DFT results

compound & symmetry & system & method & remark & result & expt. \\
\hline
SnGeSb$_4$S$_8$ & Cm & - & PET-OMAD-S (machine-learned potential) & without LO-TO splitting & top optical phonon 296 cm⁻¹ & - \\
titanium molybdenum tin sulfide TiMo$_2$SnS$_8$ & C2/m & - & DFT (PBEsol) & - & shortest distance from Mo to its first shell of neighbours 2.390 Å; longest distance from Mo to its first shell of neighbours 2.411 Å & - \\
barium hafnium tin oxide Ba$_3$HfSn$_2$O$_9$ & Cmmm & - & MACE-MPA-0 (machine-learned potential) & - & lowest optical phonon at the zone centre (negative if imaginary) 77.26 cm⁻¹ & - \\
iridium platinum nickel silicide IrPtNi$_6$Si$_8$ & Pm & +1.2% isotropic strain within the (001) plane & PET-OMat-S (machine-learned potential) & - & volume 13 Å³ per atom & - \\
SrCuO2 & P4/mmm & on the lattice of CaCuO2 & DFT (PBE) & - & mean distance to the nearest neighbour 2.083 Å; mean distance from the Sr site to its 8 nearest neighbours 2.515 Å & - \\
Sn$_3$SiC$_4$ & P-43m & - & RPBE & - & volume 15 Å³ per atom & - \\
HfCo$_6$Ge$_4$Si$_2$ & P-6m2 & - & r2SCAN meta-GGA & - & density of states within about 0.4 eV of the Fermi level 0.546 states/eV per atom & - \\
In3GaN4 & Cm & -1.2% biaxial strain in the (001) plane & GFN1-xTB (tight binding) & - & energy relative to the unstrained cell 1.729 meV/atom; mean in-plane stress, positive in tension -1.460 GPa & - \\
gallium aluminum antimonide Ga$_3$Al$_2$Sb$_5$ & R3m & - & PBEsol+D3 & - & volume 29 Å³ per atom & - \\
cadmium manganese telluride CdMnTe$_2$ & R3m & -2.25% [11-20] uniaxial strain & DFT (PBE) & not the ground state & largest spin moment on one atom 4.299 μB; energy relative to the unstrained cell 1.984 meV/atom; uniaxial stress, positive in tension -0.819 GPa & - \\
β-BiI & C2/m & - & HSE06@PBE & - & theoretical smallest direct gap 0.986 eV & band gap = 0.09 eV (ARPES) \\
barium bismuth antimonide Ba$_4$BiSb & I4mm & - & DFT-LDA & - & density of states within about 0.2 eV of the Fermi level 0.626 states/eV per atom & - \\